DFT results

Crystal & Symmetry & measured & Functional & Average volume per atom [Å^3/atom] \\
\hline
KMo$_{3}$S$_{3}$ & P6$_{3}$/m & - & r2SCAN & 21 \\
MgGa$_{2}$Ge$_{2}$O$_{8}$ & P2$_{1}$ & - & r2SCAN & 13 \\
SrZnF$_{4}$ & I4$_{1}$/a & volume = 14.42 Å³/atom (diffraction) & r2SCAN & 14 \\
Rb2Tl2GeO4 & P21/c & - & r2SCAN+rVV10 & 23 \\
Li$_{2}$LaSb & Fm$\bar{3}$m & - & r2SCAN & 21 \\
Pd$_{2}$CuH$_{3}$ & Immm & - & r2SCAN & 8 \\
HfSiO4 & I41/amd & volume = 10.73 Å³/atom (diffraction) & r2SCAN & 11 \\
Nb$_{2}$CuZn$_{3}$ & R$\bar{3}$m & - & r2SCAN & 14 \\
WOBr2 & C2/m & - & r2SCAN+rVV10 & 21 \\
CuCdAsSe$_{4}$ & I$\bar{4}$ & - & r2SCAN+rVV10 & 24 \\
Ca$_{4}$Au$_{5}$Ge$_{3}$ & Cm & - & r2SCAN & 21 \\
TlSn$_{2}$Se$_{2}$Cl & Pmn2$_{1}$ & - & optB86b-vdW & 28 \\
LiVMo$_{3}$O$_{12}$ & P1 & - & r2SCAN+rVV10 & 12 \\
LiSi$_{8}$ & R3m & - & r2SCAN & 18 \\
Li$_{8}$B$_{18}$O & C2/m & - & r2SCAN & 9 \\
Nb$_{3}$Re$_{2}$ & P4/mmm & - & r2SCAN & 17 \\